Computed values

[DFT (PBEsol)] HgCd3GeTe6 [Cc], temperature: 300: phonon thermal conductivity κ_ph in the best heat-conducting direction at 300 K (Boltzmann transport, PBEsol functional) = 0.36 W m⁻¹ K⁻¹, orientation-averaged κ_ph at 300 K with all elements monoisotopic, from PBEsol Boltzmann transport = 0.34 W m⁻¹ K⁻¹, 4ph share of the total scattering rate of heat-carrying phonons in a PBEsol phonon BTE calculation at 300 K = 19.9 %, thermal-conductivity-weighted median phonon mean free path Λ_50 at 300 K (Boltzmann transport, PBEsol) = 25.7 nm, phonon thermal conductivity in the a direction at 300 K from the BTE with PBEsol force constants = 0.36 W m⁻¹ K⁻¹, BTE-calculated LTC parallel to the b axis at 300 K using the PBEsol functional = 0.34 W m⁻¹ K⁻¹
[DFT (PBEsol)] Mg2TiO3 [P63/mmc], temperature: 300: phonon thermal conductivity κ_ph in the best heat-conducting direction at 300 K (Boltzmann transport, PBEsol functional) = 45.03 W m⁻¹ K⁻¹, orientation-averaged κ_ph at 300 K with all elements monoisotopic, from PBEsol Boltzmann transport = 45.82 W m⁻¹ K⁻¹, 4ph share of the total scattering rate of heat-carrying phonons in a PBEsol phonon BTE calculation at 300 K = 7.4 %, thermal-conductivity-weighted median phonon mean free path Λ_50 at 300 K (Boltzmann transport, PBEsol) = 28.4 nm, phonon thermal conductivity in the a direction at 300 K from the BTE with PBEsol force constants = 45.03 W m⁻¹ K⁻¹, BTE-calculated LTC parallel to the b axis at 300 K using the PBEsol functional = 45.03 W m⁻¹ K⁻¹
[DFT (PBEsol)] MgHg2ZnTe4 [I-42m], temperature: 300: phonon thermal conductivity κ_ph in the best heat-conducting direction at 300 K (Boltzmann transport, PBEsol functional) = 1.59 W m⁻¹ K⁻¹, orientation-averaged κ_ph at 300 K with all elements monoisotopic, from PBEsol Boltzmann transport = 1.44 W m⁻¹ K⁻¹, 4ph share of the total scattering rate of heat-carrying phonons in a PBEsol phonon BTE calculation at 300 K = 29.2 %, thermal-conductivity-weighted median phonon mean free path Λ_50 at 300 K (Boltzmann transport, PBEsol) = 42.3 nm, phonon thermal conductivity in the a direction at 300 K from the BTE with PBEsol force constants = 1.59 W m⁻¹ K⁻¹, BTE-calculated LTC parallel to the b axis at 300 K using the PBEsol functional = 1.59 W m⁻¹ K⁻¹
[DFT (PBEsol)] YAl(BO3)2 [R-3], temperature: 300, grain: 20: phonon thermal conductivity κ_ph in the best heat-conducting direction at 300 K (Boltzmann transport, PBEsol functional) = 11.20 W m⁻¹ K⁻¹, orientation-averaged κ_ph at 300 K with all elements monoisotopic, from PBEsol Boltzmann transport = 10.42 W m⁻¹ K⁻¹, 4ph share of the total scattering rate of heat-carrying phonons in a PBEsol phonon BTE calculation at 300 K = 4.2 %, thermal-conductivity-weighted median phonon mean free path Λ_50 at 300 K (Boltzmann transport, PBEsol) = 45.0 nm, phonon thermal conductivity in the a direction at 300 K from the BTE with PBEsol force constants = 11.20 W m⁻¹ K⁻¹, BTE-calculated LTC parallel to the b axis at 300 K using the PBEsol functional = 11.20 W m⁻¹ K⁻¹
[DFT (PBEsol)] Hg2Ni3TeO8 [P4332], temperature: 300 (remark: without scattering by electrons or spins): phonon thermal conductivity κ_ph in the best heat-conducting direction at 300 K (Boltzmann transport, PBEsol functional) = 1.10 W m⁻¹ K⁻¹, orientation-averaged κ_ph at 300 K with all elements monoisotopic, from PBEsol Boltzmann transport = 1.10 W m⁻¹ K⁻¹, phonon thermal conductivity in the a direction at 300 K from the BTE with PBEsol force constants = 1.10 W m⁻¹ K⁻¹, BTE-calculated LTC parallel to the b axis at 300 K using the PBEsol functional = 1.10 W m⁻¹ K⁻¹, PBEsol phonon thermal conductivity in the c direction at 300 K from the Boltzmann transport equation = 1.10 W m⁻¹ K⁻¹
[DFT (PBEsol)] CuBeAuSiTe4 [I-4], temperature: 300: phonon thermal conductivity κ_ph in the best heat-conducting direction at 300 K (Boltzmann transport, PBEsol functional) = 2.69 W m⁻¹ K⁻¹, orientation-averaged κ_ph at 300 K with all elements monoisotopic, from PBEsol Boltzmann transport = 2.48 W m⁻¹ K⁻¹, 4ph share of the total scattering rate of heat-carrying phonons in a PBEsol phonon BTE calculation at 300 K = 18.6 %, thermal-conductivity-weighted median phonon mean free path Λ_50 at 300 K (Boltzmann transport, PBEsol) = 74.7 nm, phonon thermal conductivity in the a direction at 300 K from the BTE with PBEsol force constants = 2.69 W m⁻¹ K⁻¹, BTE-calculated LTC parallel to the b axis at 300 K using the PBEsol functional = 2.69 W m⁻¹ K⁻¹
[DFT (PBEsol)] Al2WO6 [P-31m], temperature: 300, grain: 20: phonon thermal conductivity κ_ph in the best heat-conducting direction at 300 K (Boltzmann transport, PBEsol functional) = 25.43 W m⁻¹ K⁻¹, orientation-averaged κ_ph at 300 K with all elements monoisotopic, from PBEsol Boltzmann transport = 23.04 W m⁻¹ K⁻¹, 4ph share of the total scattering rate of heat-carrying phonons in a PBEsol phonon BTE calculation at 300 K = 2.4 %, thermal-conductivity-weighted median phonon mean free path Λ_50 at 300 K (Boltzmann transport, PBEsol) = 65.0 nm, phonon thermal conductivity in the a direction at 300 K from the BTE with PBEsol force constants = 21.49 W m⁻¹ K⁻¹, BTE-calculated LTC parallel to the b axis at 300 K using the PBEsol functional = 21.49 W m⁻¹ K⁻¹
[DFT (PBEsol)] ZnGa4ON4 [R3m], temperature: 300, grain: 20: phonon thermal conductivity κ_ph in the best heat-conducting direction at 300 K (Boltzmann transport, PBEsol functional) = 80.69 W m⁻¹ K⁻¹, orientation-averaged κ_ph at 300 K with all elements monoisotopic, from PBEsol Boltzmann transport = 77.11 W m⁻¹ K⁻¹, 4ph share of the total scattering rate of heat-carrying phonons in a PBEsol phonon BTE calculation at 300 K = 7.0 %, thermal-conductivity-weighted median phonon mean free path Λ_50 at 300 K (Boltzmann transport, PBEsol) = 225.1 nm, phonon thermal conductivity in the a direction at 300 K from the BTE with PBEsol force constants = 80.69 W m⁻¹ K⁻¹, BTE-calculated LTC parallel to the b axis at 300 K using the PBEsol functional = 80.69 W m⁻¹ K⁻¹
[DFT (PBEsol)] wurtzite AlN, temperature: 300, grain: 20: phonon thermal conductivity κ_ph in the best heat-conducting direction at 300 K (Boltzmann transport, PBEsol functional) = 325.29 W m⁻¹ K⁻¹, orientation-averaged κ_ph at 300 K with all elements monoisotopic, from PBEsol Boltzmann transport = 313.23 W m⁻¹ K⁻¹, 4ph share of the total scattering rate of heat-carrying phonons in a PBEsol phonon BTE calculation at 300 K = 2.6 %, thermal-conductivity-weighted median phonon mean free path Λ_50 at 300 K (Boltzmann transport, PBEsol) = 262.4 nm, phonon thermal conductivity in the a direction at 300 K from the BTE with PBEsol force constants = 325.29 W m⁻¹ K⁻¹, BTE-calculated LTC parallel to the b axis at 300 K using the PBEsol functional = 325.29 W m⁻¹ K⁻¹; vs lab value: thermal conductivity 285 W/(m K) (300 K)
[DFT (PBEsol)] CePd6O8 [Fm-3m], temperature: 300: phonon thermal conductivity κ_ph in the best heat-conducting direction at 300 K (Boltzmann transport, PBEsol functional) = 31.84 W m⁻¹ K⁻¹, orientation-averaged κ_ph at 300 K with all elements monoisotopic, from PBEsol Boltzmann transport = 35.61 W m⁻¹ K⁻¹, 4ph share of the total scattering rate of heat-carrying phonons in a PBEsol phonon BTE calculation at 300 K = 5.7 %, thermal-conductivity-weighted median phonon mean free path Λ_50 at 300 K (Boltzmann transport, PBEsol) = 158.7 nm, phonon thermal conductivity in the a direction at 300 K from the BTE with PBEsol force constants = 31.84 W m⁻¹ K⁻¹, BTE-calculated LTC parallel to the b axis at 300 K using the PBEsol functional = 31.84 W m⁻¹ K⁻¹
[DFT (PBEsol)] Sn2GeTe3 [P3m1], temperature: 300: phonon thermal conductivity κ_ph in the best heat-conducting direction at 300 K (Boltzmann transport, PBEsol functional) = 1.89 W m⁻¹ K⁻¹, orientation-averaged κ_ph at 300 K with all elements monoisotopic, from PBEsol Boltzmann transport = 1.85 W m⁻¹ K⁻¹, 4ph share of the total scattering rate of heat-carrying phonons in a PBEsol phonon BTE calculation at 300 K = 20.1 %, thermal-conductivity-weighted median phonon mean free path Λ_50 at 300 K (Boltzmann transport, PBEsol) = 5.2 nm, phonon thermal conductivity in the a direction at 300 K from the BTE with PBEsol force constants = 1.89 W m⁻¹ K⁻¹, BTE-calculated LTC parallel to the b axis at 300 K using the PBEsol functional = 1.89 W m⁻¹ K⁻¹
[DFT (PBEsol)] Ca7Pb6La2Ge6Si3O34 [P-6], temperature: 300: phonon thermal conductivity κ_ph in the best heat-conducting direction at 300 K (Boltzmann transport, PBEsol functional) = 1.05 W m⁻¹ K⁻¹, orientation-averaged κ_ph at 300 K with all elements monoisotopic, from PBEsol Boltzmann transport = 0.94 W m⁻¹ K⁻¹, 4ph share of the total scattering rate of heat-carrying phonons in a PBEsol phonon BTE calculation at 300 K = 11.6 %, thermal-conductivity-weighted median phonon mean free path Λ_50 at 300 K (Boltzmann transport, PBEsol) = 33.1 nm, phonon thermal conductivity in the a direction at 300 K from the BTE with PBEsol force constants = 0.88 W m⁻¹ K⁻¹, BTE-calculated LTC parallel to the b axis at 300 K using the PBEsol functional = 0.88 W m⁻¹ K⁻¹
[DFT (PBEsol)] HfSnO4 [Cmmm], temperature: 300, grain: 20: phonon thermal conductivity κ_ph in the best heat-conducting direction at 300 K (Boltzmann transport, PBEsol functional) = 40.80 W m⁻¹ K⁻¹, orientation-averaged κ_ph at 300 K with all elements monoisotopic, from PBEsol Boltzmann transport = 29.28 W m⁻¹ K⁻¹, 4ph share of the total scattering rate of heat-carrying phonons in a PBEsol phonon BTE calculation at 300 K = 4.2 %, thermal-conductivity-weighted median phonon mean free path Λ_50 at 300 K (Boltzmann transport, PBEsol) = 65.7 nm, phonon thermal conductivity in the a direction at 300 K from the BTE with PBEsol force constants = 22.30 W m⁻¹ K⁻¹, BTE-calculated LTC parallel to the b axis at 300 K using the PBEsol functional = 23.23 W m⁻¹ K⁻¹
[DFT (PBEsol)] LuCuO2 [R-3m], temperature: 300: phonon thermal conductivity κ_ph in the best heat-conducting direction at 300 K (Boltzmann transport, PBEsol functional) = 15.69 W m⁻¹ K⁻¹, orientation-averaged κ_ph at 300 K with all elements monoisotopic, from PBEsol Boltzmann transport = 13.98 W m⁻¹ K⁻¹, 4ph share of the total scattering rate of heat-carrying phonons in a PBEsol phonon BTE calculation at 300 K = 22.1 %, thermal-conductivity-weighted median phonon mean free path Λ_50 at 300 K (Boltzmann transport, PBEsol) = 111.4 nm, phonon thermal conductivity in the a direction at 300 K from the BTE with PBEsol force constants = 12.99 W m⁻¹ K⁻¹, BTE-calculated LTC parallel to the b axis at 300 K using the PBEsol functional = 12.99 W m⁻¹ K⁻¹
[DFT (PBEsol)] Ag2BeSiTe4 [I-4], temperature: 300: phonon thermal conductivity κ_ph in the best heat-conducting direction at 300 K (Boltzmann transport, PBEsol functional) = 2.31 W m⁻¹ K⁻¹, orientation-averaged κ_ph at 300 K with all elements monoisotopic, from PBEsol Boltzmann transport = 2.20 W m⁻¹ K⁻¹, 4ph share of the total scattering rate of heat-carrying phonons in a PBEsol phonon BTE calculation at 300 K = 21.1 %, thermal-conductivity-weighted median phonon mean free path Λ_50 at 300 K (Boltzmann transport, PBEsol) = 61.8 nm, phonon thermal conductivity in the a direction at 300 K from the BTE with PBEsol force constants = 2.31 W m⁻¹ K⁻¹, BTE-calculated LTC parallel to the b axis at 300 K using the PBEsol functional = 2.31 W m⁻¹ K⁻¹
[DFT (PBEsol)] zincblende GeSi, temperature: 300: phonon thermal conductivity κ_ph in the best heat-conducting direction at 300 K (Boltzmann transport, PBEsol functional) = 114.60 W m⁻¹ K⁻¹, orientation-averaged κ_ph at 300 K with all elements monoisotopic, from PBEsol Boltzmann transport = 156.30 W m⁻¹ K⁻¹, 4ph share of the total scattering rate of heat-carrying phonons in a PBEsol phonon BTE calculation at 300 K = 16.3 %, thermal-conductivity-weighted median phonon mean free path Λ_50 at 300 K (Boltzmann transport, PBEsol) = 897.6 nm, phonon thermal conductivity in the a direction at 300 K from the BTE with PBEsol force constants = 114.60 W m⁻¹ K⁻¹, BTE-calculated LTC parallel to the b axis at 300 K using the PBEsol functional = 114.60 W m⁻¹ K⁻¹
[DFT (PBEsol)] zinc-blende CdSe [F-43m], temperature: 300: phonon thermal conductivity κ_ph in the best heat-conducting direction at 300 K (Boltzmann transport, PBEsol functional) = 8.59 W m⁻¹ K⁻¹, orientation-averaged κ_ph at 300 K with all elements monoisotopic, from PBEsol Boltzmann transport = 8.92 W m⁻¹ K⁻¹, 4ph share of the total scattering rate of heat-carrying phonons in a PBEsol phonon BTE calculation at 300 K = 43.3 %, thermal-conductivity-weighted median phonon mean free path Λ_50 at 300 K (Boltzmann transport, PBEsol) = 198.6 nm, phonon thermal conductivity in the a direction at 300 K from the BTE with PBEsol force constants = 8.59 W m⁻¹ K⁻¹, BTE-calculated LTC parallel to the b axis at 300 K using the PBEsol functional = 8.59 W m⁻¹ K⁻¹; vs lab value: CdSe (hexagonal, point group 6mm, P63mc): thermal conductivity 6.2 W/(m K) (single crystal, in the basal plane, 293 K)
[DFT (PBEsol)] rhombohedral LaAlO3 [R-3c], temperature: 300: phonon thermal conductivity κ_ph in the best heat-conducting direction at 300 K (Boltzmann transport, PBEsol functional) = 8.94 W m⁻¹ K⁻¹, orientation-averaged κ_ph at 300 K with all elements monoisotopic, from PBEsol Boltzmann transport = 7.70 W m⁻¹ K⁻¹, 4ph share of the total scattering rate of heat-carrying phonons in a PBEsol phonon BTE calculation at 300 K = 11.2 %, thermal-conductivity-weighted median phonon mean free path Λ_50 at 300 K (Boltzmann transport, PBEsol) = 3.3 nm, phonon thermal conductivity in the a direction at 300 K from the BTE with PBEsol force constants = 7.07 W m⁻¹ K⁻¹, BTE-calculated LTC parallel to the b axis at 300 K using the PBEsol functional = 7.07 W m⁻¹ K⁻¹; vs lab value: thermal conductivity 9 W/(m K) (295 K)
[DFT (PBEsol)] Ba4Zn4Sn19 [I-43m], temperature: 300: phonon thermal conductivity κ_ph in the best heat-conducting direction at 300 K (Boltzmann transport, PBEsol functional) = 0.44 W m⁻¹ K⁻¹, orientation-averaged κ_ph at 300 K with all elements monoisotopic, from PBEsol Boltzmann transport = 0.44 W m⁻¹ K⁻¹, 4ph share of the total scattering rate of heat-carrying phonons in a PBEsol phonon BTE calculation at 300 K = 19.4 %, thermal-conductivity-weighted median phonon mean free path Λ_50 at 300 K (Boltzmann transport, PBEsol) = 12.7 nm, phonon thermal conductivity in the a direction at 300 K from the BTE with PBEsol force constants = 0.44 W m⁻¹ K⁻¹, BTE-calculated LTC parallel to the b axis at 300 K using the PBEsol functional = 0.44 W m⁻¹ K⁻¹
[DFT (PBEsol)] cubic CeO2, temperature: 300: phonon thermal conductivity κ_ph in the best heat-conducting direction at 300 K (Boltzmann transport, PBEsol functional) = 15.24 W m⁻¹ K⁻¹, orientation-averaged κ_ph at 300 K with all elements monoisotopic, from PBEsol Boltzmann transport = 15.28 W m⁻¹ K⁻¹, 4ph share of the total scattering rate of heat-carrying phonons in a PBEsol phonon BTE calculation at 300 K = 4.0 %, thermal-conductivity-weighted median phonon mean free path Λ_50 at 300 K (Boltzmann transport, PBEsol) = 12.8 nm, phonon thermal conductivity in the a direction at 300 K from the BTE with PBEsol force constants = 15.24 W m⁻¹ K⁻¹, BTE-calculated LTC parallel to the b axis at 300 K using the PBEsol functional = 15.24 W m⁻¹ K⁻¹; vs lab value: thermal conductivity 12.1 W/(m K) (ceramic, 99+% pure, density 7.0 g/cm3)
[DFT (PBEsol)] LiMgAlF6 [P312], temperature: 300: phonon thermal conductivity κ_ph in the best heat-conducting direction at 300 K (Boltzmann transport, PBEsol functional) = 6.78 W m⁻¹ K⁻¹, orientation-averaged κ_ph at 300 K with all elements monoisotopic, from PBEsol Boltzmann transport = 6.61 W m⁻¹ K⁻¹, 4ph share of the total scattering rate of heat-carrying phonons in a PBEsol phonon BTE calculation at 300 K = 6.0 %, thermal-conductivity-weighted median phonon mean free path Λ_50 at 300 K (Boltzmann transport, PBEsol) = 15.9 nm, phonon thermal conductivity in the a direction at 300 K from the BTE with PBEsol force constants = 6.48 W m⁻¹ K⁻¹, BTE-calculated LTC parallel to the b axis at 300 K using the PBEsol functional = 6.48 W m⁻¹ K⁻¹
[DFT (PBEsol)] ScAlO3 [C2/m], temperature: 300, grain: 20: phonon thermal conductivity κ_ph in the best heat-conducting direction at 300 K (Boltzmann transport, PBEsol functional) = 31.41 W m⁻¹ K⁻¹, orientation-averaged κ_ph at 300 K with all elements monoisotopic, from PBEsol Boltzmann transport = 22.06 W m⁻¹ K⁻¹, 4ph share of the total scattering rate of heat-carrying phonons in a PBEsol phonon BTE calculation at 300 K = 4.0 %, thermal-conductivity-weighted median phonon mean free path Λ_50 at 300 K (Boltzmann transport, PBEsol) = 52.8 nm, phonon thermal conductivity in the a direction at 300 K from the BTE with PBEsol force constants = 14.81 W m⁻¹ K⁻¹, BTE-calculated LTC parallel to the b axis at 300 K using the PBEsol functional = 31.41 W m⁻¹ K⁻¹
[DFT (PBEsol)] BeGaBO4 [R3], temperature: 300: phonon thermal conductivity κ_ph in the best heat-conducting direction at 300 K (Boltzmann transport, PBEsol functional) = 23.94 W m⁻¹ K⁻¹, orientation-averaged κ_ph at 300 K with all elements monoisotopic, from PBEsol Boltzmann transport = 18.97 W m⁻¹ K⁻¹, 4ph share of the total scattering rate of heat-carrying phonons in a PBEsol phonon BTE calculation at 300 K = 3.3 %, thermal-conductivity-weighted median phonon mean free path Λ_50 at 300 K (Boltzmann transport, PBEsol) = 184.6 nm, phonon thermal conductivity in the a direction at 300 K from the BTE with PBEsol force constants = 16.18 W m⁻¹ K⁻¹, BTE-calculated LTC parallel to the b axis at 300 K using the PBEsol functional = 16.18 W m⁻¹ K⁻¹
[DFT (PBEsol)] γ-In2Se3 [P61], temperature: 300: phonon thermal conductivity κ_ph in the best heat-conducting direction at 300 K (Boltzmann transport, PBEsol functional) = 1.05 W m⁻¹ K⁻¹, orientation-averaged κ_ph at 300 K with all elements monoisotopic, from PBEsol Boltzmann transport = 1.06 W m⁻¹ K⁻¹, 4ph share of the total scattering rate of heat-carrying phonons in a PBEsol phonon BTE calculation at 300 K = 10.0 %, thermal-conductivity-weighted median phonon mean free path Λ_50 at 300 K (Boltzmann transport, PBEsol) = 51.4 nm, phonon thermal conductivity in the a direction at 300 K from the BTE with PBEsol force constants = 1.05 W m⁻¹ K⁻¹, BTE-calculated LTC parallel to the b axis at 300 K using the PBEsol functional = 1.05 W m⁻¹ K⁻¹; vs lab value: In2Se3 (β, R-3m): thermal conductivity 60 W/(m K) (in the basal plane, 35 nm thick layer, micro-Raman with FEA)